bcc Fe
functional: PBEsol
net magnetic moment: 2.09 μB/atom
measured: saturation moment per atom = 2.2 μB (bcc)